DFT-r2SCAN gives V₂S₃ (C2/c, #15) a V/N of 17.2 Å³ per atom.
r²SCAN+rVV10 gives VNb₂Te₄ (P2₁/m, #11) a V/N of 25.9 Å³ per atom.
DFT-r2SCAN gives Ti₆NiN₇ (R3̄, #148) a V/N of 9.4 Å³ per atom.
DFT-r2SCAN predicts that Be2AlPN4 (P-4m2) has a V/N of 8.5 Å³ per atom.
DFT-r2SCAN gives Ru₃Ta₂ (Pnma, #62) a V/N of 15.4 Å³ per atom.
r²SCAN+rVV10 gives WRuO₅ (P1̄, #2) a V/N of 11.1 Å³ per atom.
DFT-r2SCAN gives Lu₂Sr₂O₅ (Pbam, #55) a V/N of 15.0 Å³ per atom.
DFT-PBEsol predicts that L10 MnRh (P4/mmm) has a V/N of 12.7 Å³ per atom. When it is measured, the volume is 13.75 Å³/atom (diffraction).
DFT-HSE06 predicts that W₆TiO₂N₁₀ (C2/m, #12) has a V/N of 10.1 Å³ per atom.
r²SCAN+rVV10 gives NiRh2Sb3 (P-6m2) a V/N of 18.3 Å³ per atom.
DFT-r2SCAN predicts that Ga₅Ge₂Bi (P2₁/c, #14) has a V/N of 23.7 Å³ per atom.
DFT-r2SCAN predicts that InTl₇O₁₂ (R3̄, #148) has a V/N of 14.7 Å³ per atom.
DFT-r2SCAN gives Cr₅Ge₃C (P6₃/mcm, #193) a V/N of 13.0 Å³ per atom.
DFT-r2SCAN gives ScGa5As (P21/c) a V/N of 20.0 Å³ per atom.
r²SCAN+U gives PtCoBaO₄ (P4/mbm, #127) a V/N of 17.1 Å³ per atom.
DFT-r2SCAN predicts that MoO (Pm3̄m, #221) has a V/N of 11.7 Å³ per atom.